VMnP (space group Pnma) / r2SCAN meta-GGA / largest local moment: 2.21 μ_B / μ_0M_s: 0.00 T / absolute DOS spin polarization at EF: 0.00 % / energy gain of the FM state over the most stable alternative spin configuration: -71 meV per magnetic atom
ZrCo2Be2 (space group C2/m) / r2SCAN meta-GGA / largest local moment: 1.28 μ_B / μ_0M_s: 0.00 T / absolute DOS spin polarization at EF: 0.00 % / energy gain of the FM state over the most stable alternative spin configuration: -76 meV per magnetic atom
NiPd5 (space group P4/nmm) / r2SCAN meta-GGA / largest local moment: 0.91 μ_B / μ_0M_s: 0.36 T / absolute DOS spin polarization at EF: 71 % / energy gain of the FM state over the most stable alternative spin configuration: 21 meV per magnetic atom
Mg5Mo6O15 (space group I-4m2) / r2SCAN meta-GGA (remark: the magnetic order is undecided) / largest local moment: 0.31 μ_B / μ_0M_s: 0.08 T / energy gain of the FM state over the most stable alternative spin configuration: -3 meV per magnetic atom
Sr3EuSn12O16 (space group P-6) / r2SCAN meta-GGA (remark: the magnetic order is undecided) / largest local moment: 6.79 μ_B / μ_0M_s: 0.14 T / energy gain of the FM state over the most stable alternative spin configuration: 0.0 meV per magnetic atom
Mn4CoGe3 (space group P-31m) / r2SCAN meta-GGA / largest local moment: 3.47 μ_B / μ_0M_s: 1.53 T / absolute DOS spin polarization at EF: 11 % / energy gain of the FM state over the most stable alternative spin configuration: 67 meV per magnetic atom
CoRu3Si4 (space group Im-3m) / r2SCAN meta-GGA / largest local moment: 1.08 μ_B / μ_0M_s: 0.12 T / absolute DOS spin polarization at EF: 60 % / energy gain of the FM state over the most stable alternative spin configuration: 12 meV per magnetic atom
IrVO4 (space group Cmmm) / r2SCAN meta-GGA (remark: the magnetic order is undecided) / largest local moment: 0.80 μ_B / μ_0M_s: 0.13 T / absolute DOS spin polarization at EF: 32 % / energy gain of the FM state over the most stable alternative spin configuration: 0.0 meV per magnetic atom
Mn7Ni8Al5 (space group R3m) / r2SCAN meta-GGA / largest local moment: 3.69 μ_B / μ_0M_s: 0.73 T / absolute DOS spin polarization at EF: 40 % / energy gain of the FM state over the most stable alternative spin configuration: -44 meV per magnetic atom
MnAl2SnN4 (space group I-4) / r2SCAN meta-GGA / largest local moment: 3.88 μ_B / μ_0M_s: 0.00 T / energy gain of the FM state over the most stable alternative spin configuration: -24 meV per magnetic atom
PrUP2 (space group P4/mmm) / r2SCAN meta-GGA (remark: 4f moments left out) / largest local moment: 2.35 μ_B / μ_0M_s: 0.31 T / absolute DOS spin polarization at EF: 55 % / energy gain of the FM state over the most stable alternative spin configuration: 44 meV per magnetic atom
HfVO4 (space group Cmmm) / r2SCAN meta-GGA / largest local moment: 0.82 μ_B / μ_0M_s: 0.00 T / energy gain of the FM state over the most stable alternative spin configuration: -1 meV per magnetic atom
Sr13Nd3Al8Ta8O48 (space group F-43m) / r2SCAN meta-GGA (remark: 4f moments left out) / largest local moment: 0.15 μ_B / μ_0M_s: 0.03 T / absolute DOS spin polarization at EF: 48 %
NaMn2FeO6 (space group C2/m) / r2SCAN+U (remark: the magnetic order is undecided) / largest local moment: 3.95 μ_B / μ_0M_s: 0.09 T / energy gain of the FM state over the most stable alternative spin configuration: -41 meV per magnetic atom
Lu2Mn3O7 (space group Pnnm) / r2SCAN meta-GGA / largest local moment: 3.90 μ_B / μ_0M_s: 0.00 T / energy gain of the FM state over the most stable alternative spin configuration: -74 meV per magnetic atom
NdCoAsO (space group P4/nmm) / r2SCAN meta-GGA (remark: 4f moments left out; the magnetic order is undecided) / largest local moment: 0.64 μ_B / μ_0M_s: 0.10 T / absolute DOS spin polarization at EF: 36 % / energy gain of the FM state over the most stable alternative spin configuration: 0.0 meV per magnetic atom [experiment: ordered moment = 1.39 μB (tetragonal ZrCuSiAs type, for Nd, 0.3 K, powder neutron diffraction)]